Simulation summary

Q: What does BEEF-vdW against the same mixture give for BaPa₂O₆ (space group P4/mmm, no. 123) (compare: mixture)?
A: The energy in BEEF-vdW above the mixture of its competing phases is -1 meV per atom.

Q: What does PBE+U fit to orders, mean field give for CrVO₃F (space group Amm2, no. 38) (transition: Curie)?
A: The mean-field Curie temperature by the fit to orders is 259 K.

Task: estimate the r2SCAN+rVV10 result for TlAlSBr2 (space group P21).
Answer: density 4.78 g/cm³, energy above competing phases 28 meV/atom and cohesive energy 3.56 eV/atom

Q: What does DFT-PBE give for KTlBr₄ (space group I4₁/a, no. 88)?
A: The density is 3.95 g/cm³, the energy above competing phases is 12 meV/atom and the cohesive energy is 2.34 eV/atom.

Task: estimate the r2SCAN+rVV10 result for RbLuSn₂Se₆ (space group P1, no. 1).
Answer: volume 31.5 Å³/atom

Task: estimate the r2SCAN+rVV10 result for Li(NH₃)Br (space group P2₁/m, no. 11).
Answer: density 2.31 g/cm³, energy above competing phases 20 meV/atom and cohesive energy 3.33 eV/atom

Q: What does QSGW give for fluorite-type HgF₂?
A: The calculated band gap is 5.78 eV.

Task: estimate the DFT-HSE06 result for TiCoBi (space group F4̄3m, no. 216).
Answer: calculated band gap 1.15 eV

Task: estimate the DFT-r2SCAN result for KLaPdO₃ (space group C2/m, no. 12).
Answer: energy of formation -2.19 eV/atom

Q: What does r2SCAN+rVV10 give for Rb3NbS4 (space group I-43m)?
A: The density is 3.14 g/cm³, the energy above competing phases is 53 meV/atom and the cohesive energy is 4.11 eV/atom.

Q: What does r2SCAN+U+rVV10 give for BiNiO₃ (space group R3c, no. 161)?
A: The net moment is 0.20 μB/atom.

Task: estimate the DFT-r2SCAN result for Gd2OsO7 (space group Cc).
Answer: density 6.22 g/cm³, energy above competing phases 63 meV/atom and cohesive energy 5.92 eV/atom

Task: estimate the G0W0@r2SCAN (with r2SCAN's spin-orbit coupling added) result for TlGaTe₂ (space group I4/mcm, no. 140).
Answer: calculated least direct gap by G0W0 with spin-orbit coupling 1.06 eV and calculated excess of the least direct gap over the band gap by G0W0 with spin-orbit coupling 0.00 eV

Experiment gives MgMn2O4 (I41/amd) a volume of 10.88 Å³/atom (diffraction).
Q: What does DFT-PBE give for MgMn₂O₄ (space group Imma, no. 74)?
A: The volume is 10.6 Å³/atom.

Q: What does DFT-r2SCAN give for Na6MgSeS3 (space group P63mc)?
A: The volume is 22.7 Å³/atom.

Task: estimate the DFT-r2SCAN result for BiNbO4 (space group Pnna).
Answer: electronic permittivity by r2SCAN 5.55

Q: What does r2SCAN+rVV10 with independent particles and HSE06's gap, where absorption reaches 1 per μm give for InSn₂I₄Cl (space group Fmm2, no. 42) (gap: HSE06, wavelength: 589, thickness: 500) (remark: by direct transitions alone, 0.42 eV above the indirect gap)?
A: The photon energy at which absorption reaches 1 per μm is 2.33 eV.

Q: What does r2SCAN+U give for CsCrF₃ (space group I4/mcm, no. 140)?
A: The volume is 16.9 Å³/atom.

Q: What does DFT-PBE give for SrMgGe (space group Pnma)?
A: The energy of formation is -0.54 eV/atom.

Q: What does DFT-r2SCAN give for PbFe₄SbO₈ (space group P1, no. 1)?
A: The net moment is 0.00 μB/atom.

Task: estimate the DFT-PBE result for La₂YbO₄ (space group R3̄m, no. 166).
Answer: net moment 0.00 μB/atom

Q: What does DFT-PBE give for LiGaSi2O6 (space group C2/c)?
A: The calculated band gap is 4.25 eV.

Task: estimate the DFT-r2SCAN result for MgPdAl2 (space group Cmcm).
Answer: net moment 0.00 μB/atom

Q: What does DFT-r2SCAN give for ScIn5 (space group Fmmm)?
A: The energy of formation is -0.26 eV/atom.